Calculated properties

SnSi4GeC4 (space group Cm, No. 8)
functional: PET-OMat-S (machine-learned potential)
V/N: 13 Å³ per atom

In4AlPSb4 (space group R3m)
functional: r²SCAN
V/N: 32 Å³ per atom

Co2NiCu3Sn6 (space group R-3, No. 148)
functional: PET-OMAD-S (machine-learned potential)
V/N: 17 Å³ per atom

Ti3Te5Se (space group P31m, No. 157)
functional: rVV10
V/N: 27 Å³ per atom

SrGaAs (space group P3m1, No. 156)
functional: AM05
V/N: 25 Å³ per atom

RbCN (space group Pmmn, No. 59)
functional: PET-OMat-S (machine-learned potential)
V/N: 27 Å³ per atom

cubic LaH2
functional: r²SCAN
V/N: 15 Å³ per atom
measured: volume 15.00 Å³/atom (diffraction)

Ba2Sr3CaO6 (space group C2/m, No. 12)
functional: r2SCAN+D3(BJ)
V/N: 18 Å³ per atom

NbMoCo2 (space group Cmmm, No. 65)
functional: MACE-MPA-0 (machine-learned potential)
V/N: 14 Å³ per atom

RbKCu2Se2 (space group P-3m1, No. 164)
functional: PET-OMat-S+D3(BJ) (machine-learned potential)
V/N: 24 Å³ per atom

Ba4Mg2PdAuSn4 (space group Imm2, No. 44)
functional: PET-OMat-S (machine-learned potential)
V/N: 34 Å³ per atom

Zr2Co2Cu (space group Immm, No. 71)
functional: HSE06
V/N: 15 Å³ per atom